Formula	Symmetry	System	Functional	Remark	Result	observed
Pb2ZrTiO6	P4/mmm	-	PBEsol	-	calculated direct gap Eg,dir 1.621 eV	-
RbNaHI	P4mm	-1% uniaxial strain along [001]	HSE06@PBE	-	calculated direct gap Eg,dir 4.594 eV	-
In2Au2O3Se3	C2	-	PBEsol	-	enthalpy of formation -0.52 eV/atom	-
beta-SiC	-	-	TPSS	doubtful: it includes the strain energy of another functional's geometry	enthalpy of formation -0.37 eV/atom	formation enthalpy = -65.3 kJ/mol (cubic, beta, 298.15 K)
Ba2ZrNbO6	P4/mmm	started as P4/mmm	PBE	-	atomic volume 14.6 Å3/atom	-
CuPt-ordered GaAlAs2	R3m	at 1.5 GPa	r²SCAN	-	lowest optical phonon frequency at Γ (imaginary shown as negative) 65.94 cm-1	-
vacancy-ordered double perovskite Cs2PtCl6	Fm-3m	-	PBE0	-	calculated energy gap 4.22 eV	optical gap = 2.16 eV (powder)
TiOsP	P-62m	-1% biaxial strain in the (10-10) plane	PBEsol	-	atomic volume 13.5 Å3/atom	-
In4AlP5	R3m	+2.4% biaxial strain in the (10-10) plane	PBE	-	atomic volume 26.0 Å3/atom	-
Sc2GaN3	P-3m1	-	PBE	-	calculated energy gap 0.78 eV	-
TiSnSe4	P2/m	-	rev-vdW-DF2	-	density of states within about 0.2 eV of the Fermi energy 0.317 states/eV per atom	-
ordered Si0.625Ge0.375	P-43m	+2.4% biaxial strain in the (111) plane	Tersoff (force field)	-	atomic volume 21.7 Å3/atom	-
WMoSeTe3	P3m1	-3% biaxial strain in the (0001) plane, other dimensions held	rev-vdW-DF2	-	mean distance to the closest neighbouring atom 2.656 angstrom; shortest bond length from Se to its first coordination sphere 2.543 angstrom; maximum first-shell Se–neighbour separation r_max 2.543 angstrom	-
4H-Ge	P63/mmc	+2.25% shear strain between [1-100] and [0001]	Tersoff (force field)	-	lowest optical phonon frequency at Γ (imaginary shown as negative) 74.77 cm-1	-
HfZr2TiO8	C222	-	PBEsol	-	maximum first-shell O–neighbour separation r_max 2.166 angstrom	-
TiAlN2	P4/mmm	-	r²SCAN	-	elastic tensor component C13 166.1 GPa; elastic tensor component C33 457.2 GPa; elastic tensor component C44 213.0 GPa	-